With PBE, we obtain for GaAlN2 [P3m1] an average volume per atom of 11.3 Å³ per atom.
Calculations on CsCl-type HgMn [Pm3̄m, #221] (-0.5% axial strain in the [001] direction) with PBEsol yield an average volume per atom of 16.9 Å³ per atom. As measured, unstrained HgMn (Pm-3m) has a volume of 18.38 Å³/atom (diffraction).